Computed values

r2SCANh gives cubic WCsN₂ (Fd3̄m, no. 227) a total magnetic moment per atom of 0.12 μB per atom.

HSE06 gives monoclinic BiSb₃Te₆ (Cm, no. 8) a calculated smallest direct gap of 0.52 eV and a bandgap calculated with spin–orbit coupling (SOC) of 0.12 eV. Experimentally, BiSb3Te6 (alloy, R-3m) has a band gap of 0.17 eV (FTIR absorption edge).

the study of doping limits (r2SCAN+rVV10, against HSE06's band edges) gives Ruddlesden-Popper SnBa₂O₄ a CBM energy minus n-type Fermi-level pinning energy of 0.05 eV and a p-type doping limit relative to the valence band maximum of 0.70 eV.

r2SCAN predicts that orthorhombic RhBaSb₂ (Cmcm, no. 63) has a crystal density of 7.32 g/cm3, an energy above the convex hull of competing phases of -5 meV atom⁻¹, an atomization energy per atom of 4.03 eV per atom and a total density of states (TDOS) at EF of 0.44 per eV per atom.

HSE06 gives orthorhombic Cr₂CoMg₂₈CaO₃₂ (Fmm2, no. 42) (remark: the magnetic order is undecided) a highest magnetic moment on any atom of 3.04 μB, a saturation magnetization of 0.17 T and a min(E_non-FM) − EFM of 19 meV per magnetic atom.

r2SCAN gives monoclinic Al₄Fe₅Si (C2/m, no. 12) a crystal density of 5.80 g/cm3, an energy above the convex hull of competing phases of 65 meV atom⁻¹, an atomization energy per atom of 4.43 eV per atom and a total density of states (TDOS) at EF of 0.67 per eV per atom.

r2SCAN+rVV10 predicts that Mg5SeS4 (R-3m) has a hydrogenic donor binding energy of 28.1 meV, a donor Bohr radius of 17.4 Å and a static relative permittivity εr screening a point charge of 14.5.

r2SCAN predicts that monoclinic La₂OS₂(102̄) surface (P2₁/c, no. 14) has a surface energy γ of 0.73 J m⁻².

r2SCAN+rVV10 predicts that tetragonal MoTl₂OF₅(110) surface (I4mm, no. 107) (remark: from the mean of two faces 0.8 eV apart; the crystal distorts in a learned potential) has a semilocal ionization energy of 5.43 eV and a semi-local DFT electron affinity (EA) of 3.91 eV.

r2SCAN gives hexagonal Al₂Cu₄Ti₃(0001) surface (P6₃/mcm, no. 193) a surface energy γ of 1.85 J m⁻².

a hydrogen-like model (on r2SCAN's band mass) gives a silver interstitial in wurtzstannite HgCu₂GeS₄ (remark: a hydrogen-like estimate) a donor ionization energy of 0.01 eV and a depth of the defect's deepest level from the nearer band edge of 0.01 eV.

r2SCAN predicts that hexagonal AlCr₂TiC₂ (P6₃/mmc, no. 194) has a shear modulus G of 136 GPa and a modulus of elasticity in tension of 320 GPa. In experiments on it, the shear modulus is 133 GPa (ceramic) and the Young's modulus is 315 GPa (ceramic).